DFT results

[PET-OMAD-S (machine-learned potential)] WSeO6 (P4/mmm): mean atomic volume = 12.9 Å³ per atom
[revTPSS] rhombohedral InAlN2 (R3m, No. 160), ε_[0001] = +1.6%, uniaxial: mean atomic volume = 13.2 Å³ per atom
[EAM (force field)] Mo: mean atomic volume = 15.6 Å³ per atom; vs expt.: volume 15.59 Å³/atom (diffraction)
[PBE] Mn3Al4Si2 (C2): mean atomic volume = 12.6 Å³ per atom
[PBEsol] monoclinic Ta2Ti2Si3Ge (Pm, No. 6): mean atomic volume = 15.4 Å³ per atom
[SevenNet-l3i5+D3(BJ) (machine-learned potential)] tetragonal Ga2AlAs3 (I-4m2, No. 119), ε_[110] = +1%, uniaxial: mean atomic volume = 23.0 Å³ per atom
[r2SCAN+rVV10] GeSb2S4 (R3m), -0.5% uniaxial strain along [0001]: mean atomic volume = 23.2 Å³ per atom
[PET-OMAD-S (machine-learned potential)] orthorhombic Cs2Pb2Cl3Br3 (Pmmm, No. 47): mean atomic volume = 37.9 Å³ per atom
[PET-OMAD-S (machine-learned potential)] tetragonal YScInN3 (I4mm, No. 107), +1% biaxial strain parallel to (100): mean atomic volume = 12.9 Å³ per atom
[PBEsol] MnZn4 (Im-3m), +1% uniaxial strain along [001] (remark: not the ground state): mean atomic volume = 18.0 Å³ per atom
[PET-OMat-S+D3(BJ) (machine-learned potential)] orthorhombic Ag2O3 (Fdd2, No. 43), ε_[001] = +0.8%, uniaxial: mean atomic volume = 12.6 Å³ per atom; vs expt.: unstrained Ag2O3 (Fdd2): volume 12.36 Å³/atom (diffraction)
[PBE+D3(BJ)] gamma-GaSe (R3m): mean atomic volume = 24.5 Å³ per atom; vs expt.: GaSe (P63/mmc): volume 24.24 Å³/atom (diffraction)
[MACE-MPA-0 (machine-learned potential)] hexagonal Ta2HfN3 (P-6, No. 174): mean atomic volume = 11.7 Å³ per atom
[PBE] orthorhombic V2MoN3 (Immm, No. 71): mean atomic volume = 9.2 Å³ per atom
[SevenNet-0 (machine-learned potential)] orthorhombic FePtNi2 (Pmm2, No. 25): mean atomic volume = 12.3 Å³ per atom
[MACE-MPA-0 (machine-learned potential)] orthorhombic TiGeSi (F222, No. 22), -1% biaxial strain parallel to (001): mean atomic volume = 14.8 Å³ per atom